{"formula": "LiB3O5", "sg": "P2_1, #4", "xc": "r2SCAN+rVV10", "mean atomic volume [A^3/atom]": 9, "measured": "LiB3O5 (Pna21): volume 8.91 Å³/atom (273 K, diffraction)"}
{"formula": "In2HfI6", "sg": "P2_1/c, #14", "xc": "r2SCAN+rVV10", "mean atomic volume [A^3/atom]": 39}
{"formula": "CsCrF3", "sg": "I4/mcm, #140", "xc": "r2SCAN+U", "mean atomic volume [A^3/atom]": 17}
{"formula": "Cu2SiS3", "sg": "Cmc2_1, #36", "xc": "HSE06", "mean atomic volume [A^3/atom]": 18}
{"formula": "Ra2FeRuO6", "sg": "P-6m2", "xc": "r2SCAN+U", "mean atomic volume [A^3/atom]": 14}
{"formula": "Hf3Os3Si2As", "sg": "P-6, #174", "xc": "r2SCAN", "mean atomic volume [A^3/atom]": 16}
{"formula": "Fe9N8", "sg": "R3m", "xc": "r2SCAN", "mean atomic volume [A^3/atom]": 11}
{"formula": "Sr4FeSnO8", "sg": "P4/mmm, #123", "xc": "r2SCAN", "mean atomic volume [A^3/atom]": 14}
{"formula": "SrPd3Ga2", "sg": "P6/mmm, #191", "xc": "r2SCAN", "mean atomic volume [A^3/atom]": 18}
{"formula": "Cu2CdI4", "sg": "I-42m, #121", "xc": "r2SCAN+rVV10", "mean atomic volume [A^3/atom]": 32}
{"formula": "MnFe2S4", "sg": "Fd-3m, #227", "xc": "r2SCAN", "mean atomic volume [A^3/atom]": 18}
{"formula": "Ge2RuI6", "sg": "C2/m, #12", "xc": "r2SCAN+rVV10", "mean atomic volume [A^3/atom]": 34}